Calculations on orthorhombic Mg2InSbN4 (Pmn21) with r2SCAN+rVV10 yield a modulus of rigidity (G) of 64 GPa and a modulus of elasticity of 165 GPa.
With r2SCAN+U, scaled to measurement, we obtain for tetragonal K2ZnCl2F2 (I4/mmm) a r2SCAN+U-derived photon energy of Mn(II) emission of 2.15 eV.
Calculations on rhombohedral LaB2C (R-3m) with r2SCAN yield a D_calc of 5.52 g/cc, a signed distance to the hull of all other phases (positive above) of 22 meV/atom, a cohesive energy Ec of 6.50 eV atom⁻¹ and a density of states at the Fermi level of 0.30 per eV per atom.
With r2SCAN+rVV10, we obtain for tetragonal HfGa (P4/mmm) a modulus of rigidity (G) of 65.9 GPa and a modulus of elasticity of 168 GPa.
Calculations on the (211) surface of Co2B (I4/mcm) with PET-MAD yield a non-dissociative CO adsorption energy for structures optimised and evaluated with a machine-learning interatomic potential of -2.30 eV.
With DD-r2SCANH with spin-orbit coupling, we obtain for tetragonal Zn2SiTe4 (I-4) a calculated VBM–CBM gap of 1.49 eV.
With r2SCAN, we obtain for Ba3Ti3O8 (P4/mmm) a modulus of elasticity of 218 GPa.
With r2SCAN, we obtain for monoclinic FeCo6Ge3 (P21/m) a formation enthalpy of 0.00 eV atom⁻¹.
Calculations on monoclinic Ho3ONSe2 (C2/m) with HSE06 (remark: 4f levels left out) yield a calculated VBM–CBM gap of 2.99 eV.
With r2SCAN, we obtain for LN-type ZnSnO3 a formation enthalpy of -1.74 eV atom⁻¹.
With PBEsol, we obtain for La3Zn2Sn2 (Immm) a bulk modulus K of 59 GPa.
Calculations on rhombohedral SnTe with r2SCAN yield a volume of 32.9 Å³ per atom. When SnTe (Fm-3m) is measured, the volume is 31.11 Å³/atom (diffraction).
With r2SCAN+rVV10, we obtain for cubic Mn3GaC (Pm-3m) a maximum on-site magnetic moment of 3.04 μB, a spontaneous magnetization of 0.00 T, a magnitude of the spin polarization at the Fermi level of 0.00 % and a min(E_non-FM) − EFM of -15 meV per magnetic atom. Measurements on it find an ordered moment of 1.8 μB (cubic, for Mn, 4.2 K) and a saturation moment per atom of 0.6622 μB (powder, in a saturating field, 4.2 K, high-field magnetisation).
Calculations on the (010) surface of Tb3Pt2Si3 (Cmcm) with r2SCAN yield a surface energy γ of 1.08 J/m².
Calculations on monoclinic TaV2W2Si10 (C2) with r2SCAN yield a formation enthalpy of -0.38 eV atom⁻¹.
Calculations on hexagonal Hf3SiC2 (P63/mmc) with r2SCAN yield a net spin moment of 0.00 μ_B/atom.